Simulation summary

Q: What does PET-OMat-S (machine-learned potential) give for MgCd<sub>5</sub>Se<sub>3</sub>Te<sub>3</sub> (space group P3m1) (remark: without LO-TO splitting)?
A: The highest phonon wavenumber at q = 0 (without LO–TO splitting) is 245 cm-1.

Task: estimate the GGA-PBE result for barium titanate (space group Pm-3m) (on the lattice of PbTiO3) (remark: without LO-TO splitting).
Answer: highest phonon wavenumber at q = 0 (without LO–TO splitting) 482 cm-1
Experiment gives unstrained BaTiO3 (P4mm) a highest zone-centre phonon of 515 cm⁻¹ (single crystal, Raman).

Task: estimate the r2SCAN meta-GGA result for scandium aluminate (space group R32) (remark: without LO-TO splitting).
Answer: highest phonon wavenumber at q = 0 (without LO–TO splitting) 695 cm-1

Q: What does DFT-LDA give for ScIn<sub>2</sub>GaO<sub>6</sub> (space group R3) (remark: without LO-TO splitting)?
A: The highest phonon wavenumber at q = 0 (without LO–TO splitting) is 636 cm-1.

Q: What does PET-OMAD-S (machine-learned potential) give for TiTa<sub>4</sub>Ru<sub>5</sub> (space group P4/mmm) (remark: without LO-TO splitting)?
A: The highest phonon wavenumber at q = 0 (without LO–TO splitting) is 285 cm-1.

Task: estimate the PET-OMat-S (machine-learned potential) result for IrNi<sub>3</sub>Si<sub>4</sub> (space group Pm) (remark: without LO-TO splitting).
Answer: highest phonon wavenumber at q = 0 (without LO–TO splitting) 422 cm-1

Task: estimate the CHGNet 0.3.0 (machine-learned potential) result for La<sub>2</sub>MnFeO<sub>6</sub> (space group P4/mmm) (remark: without LO-TO splitting).
Answer: highest phonon wavenumber at q = 0 (without LO–TO splitting) 563 cm-1

Task: estimate the GGA-PBEsol result for MgCdS2 (space group P3m1) (on the lattice of MgCdSe2) (remark: without LO-TO splitting).
Answer: highest phonon wavenumber at q = 0 (without LO–TO splitting) 332 cm-1

Task: estimate the GGA-PBEsol result for Cs<sub>4</sub>SnS<sub>4</sub> (space group P-43m) (remark: without LO-TO splitting).
Answer: highest phonon wavenumber at q = 0 (without LO–TO splitting) 321 cm-1

Q: What does GGA-PBEsol give for rock-salt indium nitride (-0.75% biaxial strain in the (001) plane) (remark: without LO-TO splitting)?
A: The highest phonon wavenumber at q = 0 (without LO–TO splitting) is 303 cm-1.
In experiments on InN (F-43m), the highest zone-centre phonon is 457 cm⁻¹ (film, Raman scattering).

Task: estimate the r2SCAN meta-GGA result for ordered Ba<sub>0.5</sub>Ca<sub>0.5</sub>ZrO<sub>3</sub> (space group Amm2) (remark: without LO-TO splitting).
Answer: highest phonon wavenumber at q = 0 (without LO–TO splitting) 772 cm-1

Task: estimate the rev-vdW-DF2 result for Al<sub>2</sub>Ge<sub>2</sub>O<sub>5</sub> (space group P-3m1) (remark: without LO-TO splitting).
Answer: highest phonon wavenumber at q = 0 (without LO–TO splitting) 642 cm-1

Task: estimate the MACE-MPA-0 (machine-learned potential) result for ordered Cd<sub>0.5</sub>Zn<sub>0.5</sub>Ga<sub>2</sub>O<sub>4</sub> (space group F-43m) (remark: without LO-TO splitting).
Answer: highest phonon wavenumber at q = 0 (without LO–TO splitting) 701 cm-1

Task: estimate the GGA-PBEsol result for AlW (space group Cmmm) (on the lattice of TiW) (remark: without LO-TO splitting).
Answer: highest phonon wavenumber at q = 0 (without LO–TO splitting) 335 cm-1

Task: estimate the PBE+D3(BJ) result for RbK5Br6 (space group C2/m, no. 12) (remark: without LO-TO splitting).
Answer: highest phonon wavenumber at q = 0 (without LO–TO splitting) 146 cm-1

Task: estimate the GGA-PBE result for ordered Sc<sub>0.25</sub>In<sub>0.5</sub>Ga<sub>0.25</sub>N (space group P3m1) (at 2.5 GPa) (remark: without LO-TO splitting).
Answer: highest phonon wavenumber at q = 0 (without LO–TO splitting) 660 cm-1

Task: estimate the PET-MAD-S 1.6 (machine-learned potential) result for TiPtSi (space group Pnma) (-1.5% biaxial strain in the (001) plane) (remark: without LO-TO splitting).
Answer: highest phonon wavenumber at q = 0 (without LO–TO splitting) 434 cm-1

Q: What does PET-MAD-S 1.6 (machine-learned potential) give for La<sub>3</sub>Sc<sub>3</sub>Zn<sub>2</sub>C<sub>2</sub> (space group P-4m2) (remark: without LO-TO splitting)?
A: The highest phonon wavenumber at q = 0 (without LO–TO splitting) is 519 cm-1.

Q: What does PET-OMAD-S+D3(BJ) (machine-learned potential) give for Al3PAsSb (space group P3m1) (+2% uniaxial strain along [11-20]) (remark: without LO-TO splitting)?
A: The highest phonon wavenumber at q = 0 (without LO–TO splitting) is 429 cm-1.

Q: What does GGA-PBEsol give for wurtzite magnesium oxide (space group P6<sub>3</sub>mc) (remark: without LO-TO splitting)?
A: The highest phonon wavenumber at q = 0 (without LO–TO splitting) is 526 cm-1.
When MgO (rocksalt, Fm-3m) is measured, the highest zone-centre phonon is 396.5 cm⁻¹ (single crystal, 295 K, infrared reflectance).

Q: What does MACE-MPA-0 (machine-learned potential) give for LiPt<sub>2</sub>CuO<sub>6</sub> (space group R32) (remark: without LO-TO splitting)?
A: The highest phonon wavenumber at q = 0 (without LO–TO splitting) is 593 cm-1.

Task: estimate the PET-OMat-S+D3(BJ) (machine-learned potential) result for ordered W<sub>0.5</sub>Mo<sub>0.5</sub>SSe (space group P-6m2) (+1% uniaxial strain along [1-100]) (remark: without LO-TO splitting).
Answer: highest phonon wavenumber at q = 0 (without LO–TO splitting) 419 cm-1

Task: estimate the PET-OMat-S+D3(BJ) (machine-learned potential) result for ordered Sn<sub>0.5</sub>Si<sub>0.5</sub>C (space group P6<sub>3</sub>mc) (on the lattice of PbSiC2) (remark: without LO-TO splitting).
Answer: highest phonon wavenumber at q = 0 (without LO–TO splitting) 810 cm-1

Q: What does SevenNet-l3i5 (machine-learned potential) give for Mn<sub>2</sub>CoPd (space group P4/mmm) (remark: without LO-TO splitting)?
A: The highest phonon wavenumber at q = 0 (without LO–TO splitting) is 303 cm-1.